With HSE06@PBE, we obtain for MgZn2O3 (P3m1, no. 156) ((0001) in-plane biaxial strain of -1.5%) a calculated Eg of 3.0 eV. As measured, MgZn2O3 (alloy, P63mc) has a band gap of 3.99 eV (film, optical transmission).

Calculations on PbCdTe2 (R3m) with optB88-vdW yield a directionally averaged hole effective mass (harmonic mean) of 0.352 m₀.

Calculations on GeBi4Te7 (P-3m1, no. 164) (under +4.5% shear between [11-20] and [1-100]) with GFN1-xTB (tight binding) yield an energy difference ΔE with respect to the unstrained lattice of 4.994 meV atom⁻¹ and a σ_shear of 1.202 GPa.

With MACE-MPA-0 (machine-learned potential), we obtain for ZrSnH4 (R-3m, no. 166) a bulk elastic modulus of 96 GPa.

Calculations on Ni3Co4 (I4/mmm) with SCAN yield a near-Fermi-level density of states (DOS, window half-width ≈ 0.2 eV) of 0.782 states/eV per atom, a spin polarisation near the Fermi level of -62.45 % and a largest local spin magnetic moment μ_spin of 1.901 μ_B.

With PBEsol, we obtain for A-type neodymium oxide ((0001) plane strained biaxially by +1.5%, remaining dimensions unchanged) an average nearest-neighbor distance of 2.358 angstrom, a min. O–1NN distance of 2.289 angstrom and a maximum distance from O to its first-shell neighbors of 2.636 angstrom.

Calculations on InAlO3 (R32, no. 155) with revPBE+D3(BJ) yield a bulk elastic modulus of 191 GPa.

With r2SCAN, we obtain for Ba2HfZrO6 (P4/mmm, no. 123) a V/N of 15 Å³ per atom.

With PBE, we obtain for Li2NbPO6 (R3, no. 146) a crystal density of 3.930 g/cm^3, an average nearest-neighbor distance of 1.821 angstrom, a lattice parameter a of 4.958 angstrom, a unit-cell parameter c of 13.92 angstrom and an average distance from the P site to its 6 nearest neighbors of 1.744 angstrom.

With rev-vdW-DF2, we obtain for Pd2Ga (P-62m) a V/N of 15 Å³ per atom. In the lab, Pd2Ga (Pnma) shows a volume of 14.43 Å³/atom (295 K, diffraction).

With PBEsol, we obtain for MgInAlO4 (Imma, no. 74) ((001) in-plane biaxial strain of -0.75%) a V/N of 11 Å³ per atom.

With PBEsol, we obtain for bcc tungsten ((110) in-plane biaxial strain of -1.5%) a crystal density of 19.77 g/cm^3, an average nearest-neighbor distance of 2.692 angstrom, a min. W–1NN distance of 2.692 angstrom, a maximum distance from W to its first-shell neighbors of 2.744 angstrom and a strain perpendicular to the (110) plane of 1.350 %. Experiment gives unstrained W (Im-3m) a density of 19.1 g/cm³ (288 to 293 K).

Calculations on Mg3STe2 (I-4m2, no. 119) with PBE yield a calculated Eg of 2.0 eV.

Calculations on NaLiO2 (P3m1) with PBE+D3(BJ)-ATM yield an average electron effective mass of 0.77 m₀.

Calculations on CdSnO2 (P4/nmm, no. 129) with r2SCAN yield a calculated Eg of 1.2 eV.

Calculations on WIr3O8 (R-3, no. 148) with MACE-MPA-0 (machine-learned potential) yield a V/N of 10 Å³ per atom.

Calculations on Ni2GeSi (P21/m, no. 11) with PBEsol yield a crystal density of 7.239 g/cm^3, an average nearest-neighbor distance of 2.293 angstrom, a lattice parameter a of 5.227 angstrom, a b-axis lattice constant of 3.382 angstrom, a unit-cell parameter c of 5.660 angstrom and an angle β between the conventional lattice vectors a and c of 90.07 °.

With PBE, we obtain for WAlN2 (P3m1) (remark: without LO-TO splitting) a highest phonon wavenumber at q = 0 (without LO–TO splitting) of 757 cm^-1.

Calculations on Ga5As3Sb2 (R3m, no. 160) ((0001) in-plane biaxial strain of -0.5%) with PBE yield a lattice parameter a of 4.183 angstrom, a unit-cell parameter c of 51.58 angstrom, a crystal density of 5.207 g/cm^3, an average nearest-neighbor distance of 2.524 angstrom, a min. As–1NN distance of 2.484 angstrom and a maximum distance from As to its first-shell neighbors of 2.540 angstrom.

Calculations on Bi2Sb4Se2Te7 (Cm) (+1.5% biaxial strain in the (100) plane) with PBE+D3(BJ) yield a lattice parameter a of 21.92 angstrom, a b-axis lattice constant of 4.319 angstrom, a unit-cell parameter c of 10.35 angstrom, a crystal density of 6.814 g/cm^3, an average nearest-neighbor distance of 2.973 angstrom and a min. Sb–1NN distance of 2.790 angstrom.

With SevenNet-l3i5 (machine-learned potential), we obtain for AuSn2In2 (C222, no. 21) an enthalpy of formation of -0.1 eV atom⁻¹.

With r2SCAN+D3(BJ), we obtain for Rh2O3 (R-3c) (+2% biaxial strain in the (0001) plane) an average electron effective mass of 2.19 m₀.

With LDA, we obtain for InGa2AlSe6 (R3, no. 146) a V/N of 22 Å³ per atom.

Calculations on α-quartz silica ((0001) plane strained biaxially by +1.5%, remaining dimensions unchanged) with HSE06+D3(BJ) yield a calculated Eg of 7.3 eV. Experimentally, unstrained SiO2 (quartz, P3121) has a band gap of 9.0 eV (approximate).